[HSE06] copper(I) tetraiodomercurate(II) [#111], neutral iodine-site vacancy, 28-site supercell: calculated maximum bandgap in the neighbourhood of the Fermi energy = 1.591 eV, calculated E_LUMO − E_HOMO = 0.000 eV [lab value: Cu2HgI4 (I-42m): band gap 1.96 eV (film, optical measurement)]
[HSE06] AsCsP2Zn4 [#123], neutral arsenic-site vacancy, 32-site supercell (remark: doubtful: a hybrid seldom loses a moment, so this one has probably kept a false state from its start): calculated maximum bandgap in the neighbourhood of the Fermi energy = 0.493 eV, calculated E_LUMO − E_HOMO = 0.000 eV, net spin magnetic moment per cell = 0.000 Bohr magnetons, max. atomic spin moment ms = 0.000 Bohr magnetons
[LDA] K6MnTe4 [#186], iron substituting for manganese, 1-in-4 replacement: calculated maximum bandgap in the neighbourhood of the Fermi energy = 0.870 eV, calculated E_LUMO − E_HOMO = 0.000 eV
[r2SCAN] BaLa2FeS5 [I4/mcm], Sb substituting for Fe, 1 in 4: calculated maximum bandgap in the neighbourhood of the Fermi energy = 0.397 eV, calculated E_LUMO − E_HOMO = 0.044 eV
[HSE06] scheelite-type calcium molybdate [#88], zinc substituting for molybdenum, 1-in-4 replacement (remark: doubtful): calculated maximum bandgap in the neighbourhood of the Fermi energy = 3.005 eV [lab value: undoped CaMoO4 (tetragonal scheelite, I41/a): band gap 3.79 eV (powder, UV-vis diffuse reflectance)]
[DD-RSH-CAM] Al6As5Sb [Pmm2], neutral Sb-on-As antisite (site 2 of 3), 72-atom cell: calculated maximum bandgap in the neighbourhood of the Fermi energy = 1.556 eV, calculated E_LUMO − E_HOMO = 1.556 eV
[optB86b-vdW] wurtzite zinc telluride [#186], silver substituting for zinc, 1-in-18 replacement: calculated maximum bandgap in the neighbourhood of the Fermi energy = 1.062 eV, calculated E_LUMO − E_HOMO = 0.000 eV [lab value: ZnTe (P63mc): band gap 2.3 eV (nanostructure, micro-photoluminescence of single nanowires at room temperature)]
[HSE06] thortveitite-type Sc2Ge2O7 [C2/m], Ce substituting for Sc, 1 in 6: calculated maximum bandgap in the neighbourhood of the Fermi energy = 3.121 eV, calculated E_LUMO − E_HOMO = 2.918 eV, net spin magnetic moment per cell = 1 Bohr magnetons, max. atomic spin moment ms = 0.974 Bohr magnetons